DFT results

At the r2SCAN+rVV10 level, orthorhombic SnS (space group #62) shows a volume of 24.6 Å³/atom. In experiments on it, the volume is 24.54 Å³/atom (diffraction).

According to DFT-r2SCAN, Mn2ThGe2 (space group #139) has a volume of 18.9 Å³/atom.

At the r2SCAN+U level, FeLiO2 (space group #33) shows a volume of 11.0 Å³/atom.

According to r2SCAN+rVV10, AcSb (space group #225) has a volume of 38.8 Å³/atom.